compound & space group & functional & E$_{form}$ [eV per atom] & experimental value \\
\hline
Nb2RuS6 & Cm & r²SCAN & -1.08 & - \\
cubic Laves phase ZrFe$_2$ & - & r²SCAN & -0.20 & formation enthalpy -75 kJ/mol (298.15 K, value recommended from a review of earlier thermodynamic measurements) \\
ordered ZnGe$_{0.5}$Si$_{0.5}$As$_2$ & I$\bar{4}$ & r²SCAN & -0.25 & - \\
KBeP$_3$O$_9$ & P2$_1$2$_1$2$_1$ & r2SCAN+rVV10 & -2.52 & - \\
Al$_2$GeO$_5$ & Pnma & r²SCAN & -2.73 & - \\
ZrNbSi$_2$P$_5$ & R3m & r2SCAN+D4 & -0.60 & - \\
Na$_4$Al$_3$Ge$_3$O$_{12}$I sodalite & - & r²SCAN & -2.37 & - \\
cupric chloride (CuCl$_2$) & Pbca & r²SCAN & -0.72 & CuCl2 (C2/m): formation enthalpy -223.6 kJ/mol, or -0.7725 eV/atom \\
AgInGeSe$_4$ & I$\bar{4}$ & r2SCAN+rVV10 & -0.43 & - \\
ordered Si$_3$Sb$_{1.5}$As$_{0.5}$ & Pm & HSE06+D3 & 0.09 & - \\
Ag$_5$Mn$_4$Ga$_5$CrTe$_{15}$ & Cm & HSE & -0.45 & - \\
Pb$_4$CuSe$_4$Cl & P3m1 & HSEsol & -0.61 & - \\
Sr$_3$Cu$_2$O$_6$ & Cmmm & HSE06+D3 & -1.84 & - \\
RbKBaYSe$_3$I & P2$_1$/m & r²SCAN & -1.98 & - \\
Sr$_3$Ge$_2$O$_7$ & I4/mmm & r²SCAN & -2.58 & - \\
ScAl$_5$N$_5$ & P3m1 & r²SCAN & -1.45 & - \\